Simulation summary

crystal & symmetry & method & result & experiment \\
\hline
Ga4SnSb2Te & I-42m & Boltzmann equation in r2SCAN+rVV10 & coherence fraction κ_C/(κ_P + κ_C) at 300 K from r2SCAN BTE calculations 1.08 %; max/min LTC anisotropy at 300 K (DFT-r2SCAN + BTE) 1.10; lattice thermal conductivity along the least conductive direction at 300 K (BTE, r2SCAN) 13.46 W m-1 K-1; mean relative phonon linewidth at 300 K (dispersion-corrected r2SCAN) 0.8 %; orientation-averaged phonon thermal conductivity at 300 K from r²SCAN Boltzmann transport calculations 14.34 W m-1 K-1 & - \\
GaSiO3 & P-31m & Boltzmann equation in r2SCAN & coherence fraction κ_C/(κ_P + κ_C) at 300 K from r2SCAN BTE calculations 1.36 %; maximum-to-minimum directional phonon thermal conductivity ratio at 300 K from the r²SCAN functional 1.01; lowest directional κ_L at 300 K (r2SCAN) 28.95 W m-1 K-1; mean fractional phonon linewidth ⟨Γ/ω⟩ at T = 300 K from r²SCAN 1.1 %; orientation-averaged phonon thermal conductivity at 300 K from r²SCAN Boltzmann transport calculations 29.12 W m-1 K-1 & - \\
Mg3WN4 & Pmn21 & Boltzmann equation in r2SCAN & coherence fraction κ_C/(κ_P + κ_C) at 300 K from r2SCAN BTE calculations 1.00 %; max/min LTC anisotropy at 300 K (DFT-r2SCAN + BTE) 1.32; lattice thermal conductivity along the least conductive direction at 300 K (BTE, r2SCAN) 31.68 W m-1 K-1; mean ratio of phonon line width to phonon frequency at 300 K (DFT-BTE, r2SCAN) 0.70 %; avg. lattice thermal conductivity (LTC) at 300 K with the r2SCAN meta-GGA 37.0 W m-1 K-1 & - \\
BaAu2P4 & Fddd & Boltzmann equation in r2SCAN & coherence fraction κ_C/(κ_P + κ_C) at 300 K from r2SCAN BTE calculations 8.43 %; max/min LTC anisotropy at 300 K (DFT-r2SCAN + BTE) 6.23; lattice thermal conductivity along the least conductive direction at 300 K (BTE, r2SCAN) 0.70 W m-1 K-1; mean ratio of phonon line width to phonon frequency at 300 K (DFT-BTE, r2SCAN) 1.18 %; orientation-averaged phonon thermal conductivity at 300 K from r²SCAN Boltzmann transport calculations 3.08 W m-1 K-1 & - \\
Lu2WO6 & P2/c & Boltzmann equation in r2SCAN & coherence fraction κ_C/(κ_P + κ_C) at 300 K from r2SCAN BTE calculations 9.70 %; maximum-to-minimum directional phonon thermal conductivity ratio at 300 K from the r²SCAN functional 1.3; lowest directional κ_L at 300 K (r2SCAN) 4.37 W m-1 K-1; mean fractional phonon linewidth ⟨Γ/ω⟩ at T = 300 K from r²SCAN 2.0 %; orientation-averaged phonon thermal conductivity at 300 K from r²SCAN Boltzmann transport calculations 5.08 W m-1 K-1 & - \\
α-cristobalite SiO2 & P41212 & Boltzmann equation in r2SCAN & coherence fraction κ_C/(κ_P + κ_C) at 300 K from r2SCAN BTE calculations 17.17 %; maximum-to-minimum directional phonon thermal conductivity ratio at 300 K from the r²SCAN functional 1.05; lowest directional κ_L at 300 K (r2SCAN) 4.50 W m-1 K-1; mean fractional phonon linewidth ⟨Γ/ω⟩ at T = 300 K from r²SCAN 6.4 %; orientation-averaged phonon thermal conductivity at 300 K from r²SCAN Boltzmann transport calculations 4.65 W m-1 K-1 & thermal conductivity = 6 W/(m K) (α-cristobalite, 298 K, approximate value) \\
Ga4SnAs2Se & I-42m & Boltzmann equation in r2SCAN+rVV10 & coherence fraction κ_C/(κ_P + κ_C) at 300 K from r2SCAN BTE calculations 1.12 %; max/min LTC anisotropy at 300 K (DFT-r2SCAN + BTE) 1.36; lattice thermal conductivity along the least conductive direction at 300 K (BTE, r2SCAN) 9.73 W m-1 K-1; mean relative phonon linewidth at 300 K (dispersion-corrected r2SCAN) 0.8 %; orientation-averaged phonon thermal conductivity at 300 K from r²SCAN Boltzmann transport calculations 12.10 W m-1 K-1 & - \\
Ga4SnSb2Se & I-42m & Boltzmann equation in r2SCAN+rVV10 & coherence fraction κ_C/(κ_P + κ_C) at 300 K from r2SCAN BTE calculations 0.88 %; max/min LTC anisotropy at 300 K (DFT-r2SCAN + BTE) 1.21; lattice thermal conductivity along the least conductive direction at 300 K (BTE, r2SCAN) 9.66 W m-1 K-1; mean ratio of phonon line width to phonon frequency at 300 K (DFT-BTE, r2SCAN) 0.77 %; orientation-averaged phonon thermal conductivity at 300 K from r²SCAN Boltzmann transport calculations 10.99 W m-1 K-1; average lattice thermal conductivity at 300 K for a grain size of 20 nm (r2SCAN+rVV10) 2.484 W m-1 K-1 & - \\
PuBr3-type DyCl3 & - & Boltzmann equation in r2SCAN+rVV10 & coherence fraction κ_C/(κ_P + κ_C) at 300 K from r2SCAN BTE calculations 4.40 %; max/min LTC anisotropy at 300 K (DFT-r2SCAN + BTE) 5.73; lowest directional κ_L at 300 K (r2SCAN+vdW) 0.928 W m-1 K-1; mean relative phonon linewidth at 300 K (dispersion-corrected r2SCAN) 2.8 %; orientation-averaged phonon thermal conductivity at 300 K from r²SCAN Boltzmann transport calculations 3.17 W m-1 K-1 & - \\
ordered Mg0.5Hg0.5Te & R3m & Boltzmann equation in r2SCAN & coherence fraction κ_C/(κ_P + κ_C) at 300 K from r2SCAN BTE calculations 3.95 %; max/min LTC anisotropy at 300 K (DFT-r2SCAN + BTE) 1.56; lattice thermal conductivity along the least conductive direction at 300 K (BTE, r2SCAN) 1.31 W m-1 K-1; mean ratio of phonon line width to phonon frequency at 300 K (DFT-BTE, r2SCAN) 5.36 %; orientation-averaged phonon thermal conductivity at 300 K from r²SCAN Boltzmann transport calculations 1.80 W m-1 K-1 & - \\
chalcopyrite BeSnAs2 & - & Boltzmann equation in r2SCAN & coherence fraction κ_C/(κ_P + κ_C) at 300 K from r2SCAN BTE calculations 0.40 %; maximum-to-minimum directional phonon thermal conductivity ratio at 300 K from the r²SCAN functional 1.11; lowest directional κ_L at 300 K (r2SCAN) 24.05 W m-1 K-1; mean fractional phonon linewidth ⟨Γ/ω⟩ at T = 300 K from r²SCAN 0.3 %; orientation-averaged phonon thermal conductivity at 300 K from r²SCAN Boltzmann transport calculations 25.81 W m-1 K-1 & - \\
cubic spinel ZnGa2O4 & - & Boltzmann equation in r2SCAN & coherence fraction κ_C/(κ_P + κ_C) at 300 K from r2SCAN BTE calculations 3.29 %; max/min LTC anisotropy at 300 K (DFT-r2SCAN + BTE) 1.00; lattice thermal conductivity along the least conductive direction at 300 K (BTE, r2SCAN) 23.79 W m-1 K-1; mean ratio of phonon line width to phonon frequency at 300 K (DFT-BTE, r2SCAN) 1.55 %; orientation-averaged phonon thermal conductivity at 300 K from r²SCAN Boltzmann transport calculations 23.79 W m-1 K-1; isotropically averaged lattice contribution to the thermal conductivity for a crystallite size of 20 nm at 300 K (DFT, r2SCAN) 5.08 W m-1 K-1 & thermal conductivity = 22.1 W/(m K) (single crystal, 295 K, laser flash diffusivity) \\
ν-DyBO3 & P-1 & Boltzmann equation in r2SCAN & coherence fraction κ_C/(κ_P + κ_C) at 300 K from r2SCAN BTE calculations 12.00 %; max/min LTC anisotropy at 300 K (DFT-r2SCAN + BTE) 1.85; lattice thermal conductivity along the least conductive direction at 300 K (BTE, r2SCAN) 2.26 W m-1 K-1; mean ratio of phonon line width to phonon frequency at 300 K (DFT-BTE, r2SCAN) 2.60 %; avg. lattice thermal conductivity (LTC) at 300 K with the r2SCAN meta-GGA 3.2 W m-1 K-1 & - \\
β-ZnB4O7 & - & Boltzmann equation in r2SCAN & coherence fraction κ_C/(κ_P + κ_C) at 300 K from r2SCAN BTE calculations 2.41 %; max/min LTC anisotropy at 300 K (DFT-r2SCAN + BTE) 1.21; lattice thermal conductivity along the least conductive direction at 300 K (BTE, r2SCAN) 20.88 W m-1 K-1; mean fractional phonon linewidth ⟨Γ/ω⟩ at T = 300 K from r²SCAN 0.8 %; avg. lattice thermal conductivity (LTC) at 300 K with the r2SCAN meta-GGA 23.59 W m-1 K-1 & - \\
BaNb8O14 & Pbam & Boltzmann equation in r2SCAN & coherence fraction κ_C/(κ_P + κ_C) at 300 K from r2SCAN BTE calculations 6.85 %; max/min LTC anisotropy at 300 K (DFT-r2SCAN + BTE) 1.46; lattice thermal conductivity along the least conductive direction at 300 K (BTE, r2SCAN) 5.38 W m-1 K-1; mean ratio of phonon line width to phonon frequency at 300 K (DFT-BTE, r2SCAN) 1.25 %; orientation-averaged phonon thermal conductivity at 300 K from r²SCAN Boltzmann transport calculations 6.52 W m-1 K-1 & - \\
schafarzikite-type MgSb2O4 & - & Boltzmann equation in r2SCAN & coherence fraction κ_C/(κ_P + κ_C) at 300 K from r2SCAN BTE calculations 6.68 %; max/min LTC anisotropy at 300 K (DFT-r2SCAN + BTE) 1.74; lattice thermal conductivity along the least conductive direction at 300 K (BTE, r2SCAN) 3.58 W m-1 K-1; mean ratio of phonon line width to phonon frequency at 300 K (DFT-BTE, r2SCAN) 1.70 %; orientation-averaged phonon thermal conductivity at 300 K from r²SCAN Boltzmann transport calculations 4.47 W m-1 K-1 & - \\